First-principles data

When CoPt2Ni2Si4 [P3m1] (+0.5% uniaxial strain along [0001]) is calculated with GGA-PBE, the mean transverse normal strain is -0.098 %.
When Li2TaNbO6 [Pmm2] (+3.6% shear strain between [010] and [001]) is calculated with GGA-PBE, the E(ε) − E(0) is 2.020 meV per atom and the shearing stress is 1.403 GPa.
We ran WC on orthorhombic HfMoCo2Si2 [Pmc2_1] ((001) plane strained biaxially by +1.5%) and found that its N(E) within ~0.4 eV of EF is 0.621 states/eV per atom.
We ran GGA-PBEsol on Sr2GaNbO6 [P4/mmm] (on the lattice of Sr2ScNbO6) and found that its average nearest-neighbor distance ⟨dNN⟩ is 2.131 Å and its average nearest-neighbor distance at the 6-coordinate Ga site is 2.040 Å.
We ran r2SCAN+D3(BJ) on tetragonal HgCl [I4/mmm] and found that its volume per atom is 27.2 Å3/atom. When it is measured, the volume is 27.35 Å³/atom (diffraction).
When monoclinic Sc3Ga2AlN6 [Cm] is calculated with r2SCAN+D3(BJ), the calculated bandgap is 2.63 eV.
We ran r²SCAN on hexagonal Pt4GeV [P-6m2] and found that its lattice parameter along the a axis is 4.354 Å, its lattice constant c is 5.536 Å, its mass density is 16.52 g/cm^3, its average nearest-neighbor distance ⟨dNN⟩ is 2.574 Å, its minimum first-shell coordination distance d_min of V is 2.514 Å and its d_max from V to its first coordination shell is 2.852 Å.
When orthorhombic ZrGeO4 [Cmmm] is calculated with GGA-PBE, the heat of formation is -2.44 eV per atom.
We ran GGA-PBEsol on rhombohedral Al3GaO6 [R3] ((0001) plane strained biaxially by +2%) and found that its lattice parameter along the a axis is 4.929 Å, its lattice constant c is 12.98 Å, its mass density is 4.501 g/cm^3, its average nearest-neighbor distance ⟨dNN⟩ is 1.896 Å, its minimum first-shell coordination distance d_min of O is 1.889 Å and its d_max from O to its first coordination shell is 2.114 Å.
We ran SevenNet-l3i5+D3(BJ) (machine-learned potential) on tetragonal Ba2SnTiO6 [P4/mmm] (initially P4/mmm) and found that its heat of formation is -2.75 eV per atom.
We ran GGA-PBE on orthorhombic KScSn2O6 [Amm2] and found that its volume per atom is 13.8 Å3/atom.
When ScTaCl8 [P2] (+2% biaxial strain in the (001) plane, other dimensions held) is calculated with optB88-vdW, the calculated minimum direct energy gap is 2.086 eV.